DFT results

DFT (LDA) predicts that TiTaNbN3 [Imm2] (+3.6% biaxial strain in the (010) plane) has a DOS near EF (about ±0.2 eV) of 0.390 states/eV per atom, an E_strained − E_unstrained of 55.04 meV/atom and an avg. in-plane stress (+ = tension) of 21.48 GPa.
SevenNet-0 (machine-learned potential) predicts that Sr2ZrTiO6 [I4/m] has an atomic volume of 13.3 Å³ per atom.
PBE+D3(BJ) gives AlB3N4 [Pmm2] (P = 4 GPa) (remark: doubtful) a direction-averaged hole mass mh (harmonic mean) of 1.157 mₑ.
PET-OMat-S (machine-learned potential) gives Hf3CN [R-3] a shear modulus (VRH average) of 109.1 GPa, an isotropic Young's modulus in the Voigt–Reuss–Hill (VRH) scheme of 275.4 GPa, a C11 of 339.9 GPa, a C12 of 127.6 GPa, a C13 of 108.8 GPa and a C33 of 364.4 GPa.
DFT-HSE06 predicts that Sc4In3N7 [C2/m] has a computed band-gap energy of 1.97 eV.
DFT-r2SCAN gives ordered Ga0.2Al0.8As [Cm] ([001] axis strained uniaxially by -2%) (remark: doubtful) an effective mass of electrons of 0.32 mₑ.
DFT-PBE gives Sr2RhO2S2 [Imm2] ([001] axis strained uniaxially by -1.5%) an atomic volume of 18.6 Å³ per atom.
PBE+D3(BJ) predicts that ordered In0.25Ga0.75Te [P3m1] ([1-100] axis strained uniaxially by -2%) has a lattice parameter along the a axis of 4.077 Å, a c of 33.67 Å, a mass density of 5.645 g/cm^3, a mean NN distance of 2.619 Å, a distance from indium to the closest atom in its first coordination shell of 2.606 Å and a longest In–X distance (X = first-shell neighbor) of 2.810 Å.
vdW-DF-cx predicts that rock-salt ZrN [Fm-3m] has an atomic volume of 12.0 Å³ per atom. In the lab, ZrN (Fm-3m) shows a volume of 11.99 Å³/atom (diffraction).
HSE06@PBE gives a two-dimensional (2D) nanosheet of PtS2 an EA of 4.34 eV.
MACE-MPA-0+D3(BJ) (machine-learned potential) predicts that MgZrO3 [P4mm] (remark: doubtful: the cell is unstable against strain in DFT) has a C11 of 168.5 GPa, a C12 of 48.19 GPa, a C13 of 61.88 GPa, a C33 of 91.86 GPa and a C44 of -60.18 GPa.
MACE-MPA-0 (machine-learned potential) gives FeB-type HfSi ([100] axis strained uniaxially by +2%) an E_strained − E_unstrained of 4.048 meV/atom and a uniaxial stress σ (positive in tension) of 3.761 GPa.
PET-OMAD-S (machine-learned potential) predicts that CdHgZn2Te4 [R3m] has a formation energy of -0.31 eV per atom.
DFT-PBE predicts that Al2PBi [R3m] has a formation energy of -0.16 eV per atom.
DFT (LDA) gives SnO2 [P42/nmc] an atomic volume of 11.2 Å³ per atom. In experiments on SnO2 (P42/mnm), the volume is 11.92 Å³/atom (diffraction).
DFT-PBEsol gives HfZrNb2O8 [Pmm2] (+2.25% biaxial strain in the (001) plane) (remark: doubtful: the average over energy may be far from the value at the Fermi level itself, and can even change the other way) a DOS near EF (about ±0.4 eV) of 0.500 states/eV per atom.